formula & symmetry & expt. & method & volume [Å³/atom] \\
\hline
beryllium vanadium nitride Be2VN3 & Pna2_1 & - & r²SCAN & 8.7 \\
orthorhombic TiNiSi & Pnma & volume 13.19 Å³/atom (diffraction) & r2SCAN+rVV10 & 12.9 \\